According to r²SCAN, AgCCa₂Ir (P4/mmm, no. 123) has an average volume per atom of 20.2 Å³/atom.

According to r²SCAN, Al₂InNSb₂ (Cm, no. 8) (with the lattice vectors of InGa₂NSb₂) has an average nearest-neighbor distance of 2.246 Å and a mean distance between the Al site and its first-shell neighbors of 2.059 Å.

At the r2SCAN+D3(BJ)-ATM level, NaBC (P63/mmc) (remark: without LO-TO splitting) shows a top zone-centre optical mode of 1081 1/cm.

At the r²SCAN level, double perovskite Ba₂O₆SbSc (with the lattice vectors of Ba₂GaSbO₆) shows an average nearest-neighbor distance of 2.153 Å and a mean distance between the scandium site and the 6 closest atoms of 2.063 Å.

According to r²SCAN, LiAg2NbS4 (P-42m) has a formation energy from the elements of -0.84 eV per atom.

According to LDA, Al₄FeNi₃ (P4/mmm, no. 123) (+1.2% biaxial strain parallel to (100)) has a density of electronic states g(E) within roughly 0.2 eV on either side of the Fermi level of 0.591 states/eV per atom.

At the PBEsol level, F₄H₂KTl (I422, no. 97) shows a CBM effective mass of 0.91 mₑ.

According to PBEsol, ZrGeO₄ (zirconium orthogermanate) (I-4m2, no. 119) has a lowest optical phonon frequency at Γ (imaginary shown as negative) of 152.7 1/cm, a one-third of the trace of the high-frequency dielectric tensor of 4.423, an isotropically averaged refractive index n(λ → ∞) of 2.103 and a Δn (n_e − n_o) of 0.022.

At the PBEsol level, AlCs₂ScTe₄ (C2, no. 5) shows a formation energy from the elements of -0.99 eV per atom.

At the PBEsol level, In₂Pd (I4/mcm, no. 140) shows a bulk modulus of 92 GPa.

According to r2SCAN+D3(BJ)-ATM, wurtzite gallium monophosphide (-1.5% biaxial strain parallel to (10-10)) (remark: without LO-TO splitting) has a top zone-centre optical mode of 395 1/cm. Experiment gives unstrained GaP (zinc blende, F-43m) a highest zone-centre phonon of 367.3 cm⁻¹ (300 K, Raman scattering).

According to RPA@r2SCAN, CrMo (Fd-3m, no. 227) has a formation energy from the elements of 0.08 eV per atom.

According to r²SCAN, Au₅SbSi (P4/mmm, no. 123) has an average volume per atom of 18.8 Å³/atom.

At the SCAN level, RbMgAgTe2 (I-4m2) (-0.5% uniaxial strain along [001]) shows an elastic strain energy of 0.099 meV/atom and a uniaxial stress σ (positive in tension) of -0.160 GPa.

At the LDA level, PdScSn (P6₃mc, no. 186) (remark: doubtful) shows a density of electronic states g(E) within roughly 0.2 eV on either side of the Fermi level of 0.827 states/eV per atom.

According to r2SCAN+SOC, Hg₃Te₄Zn (Pm, no. 6) (remark: doubtful: it includes the strain energy of another functional's geometry) has a formation energy from the elements of -0.29 eV per atom.

According to rMGGAC, As₄Ga₅Sb (I-4m2, no. 119) has a CBM effective mass of 0.11 mₑ.

At the r2SCAN+D3(BJ)-ATM level, AuS₂Sc (P3m1, no. 156) shows a formation energy from the elements of -1.31 eV per atom.

At the r²SCAN level, CuNb₂OS₅ (P1, no. 1) (ε_[010] = +3%, uniaxial) shows a density of electronic states g(E) within roughly 0.2 eV on either side of the Fermi level of 0.289 states/eV per atom, an elastic strain energy of 3.076 meV/atom and a uniaxial stress σ (positive in tension) of 1.523 GPa.

According to HISS, Cd₂O₇Zn₅ (R3m, no. 160) (with the lattice vectors of Mg₂Zn₅O₇) has a calculated E_g (direct) of 1.917 eV.

At the r²SCAN level, cubic antiperovskite GeOSr₃ (remark: without LO-TO splitting) shows a top zone-centre optical mode of 283 1/cm.

According to r²SCAN, MgCu2SiSeTe3 (Cm) (+2.25% biaxial strain in the (001) plane, other dimensions held) has an elastic strain energy of 9.651 meV/atom and a mean in-plane stress σ_∥ (positive = tensile) of 2.488 GPa.

At the HSE06 level, CdMgO₇Zn₅ (Cm, no. 8) shows a calculated E_g (direct) of 2.333 eV.

At the MACE-MPA-0 (machine-learned potential) level, AlAs₄Ga₂In (C2/m, no. 12) shows a formation energy from the elements of -0.05 eV per atom.

According to HSE03, Ta₃VW₂ (P4/mmm, no. 123) has a lowest optical phonon frequency at Γ (imaginary shown as negative) of 55.99 1/cm.

According to PBEsol+D3, BaBiFZn (P4/nmm, no. 129) has a lowest optical phonon frequency at Γ (imaginary shown as negative) of 23.20 1/cm.

According to AK13, Rb₄Sb₂Zn (R-3m, no. 166) has a harmonic mean of the directional hole effective masses of 3.448 mₑ.

At the r²SCAN level, YNbSe4 (C2/c) (+2% biaxial strain in the (010) plane) shows a maximum first-shell Nb–neighbour separation r_max of 2.730 Å and a lattice strain perpendicular to the (010) planes of -1.699 %.

At the PET-OMat-S (machine-learned potential) level, AgAlTe₄Zn₂ (I-42m, no. 121) shows a formation energy from the elements of -0.42 eV per atom.

At the WC level, Ca₃GaZn₂ (P4/mmm, no. 123) (+0.5% biaxial strain parallel to (100)) shows an average volume per atom of 23.6 Å³/atom.

At the WC level, Rh3Pt6Zn2Cd (C2/m) (remark: doubtful: it includes the strain energy of another functional's geometry) shows an energy of mixing ΔE_mix (reference states: RhPt₂Zn and RhPt₂Cd, both in space group Cmmm) of 5.051 meV/atom.

At the r2SCAN+D3(BJ)-ATM level, CdSnTe₄Zn₂ (I-4, no. 82) (ε_[001] = -0.75%, uniaxial) shows a calculated E_g (direct) of 1.530 eV.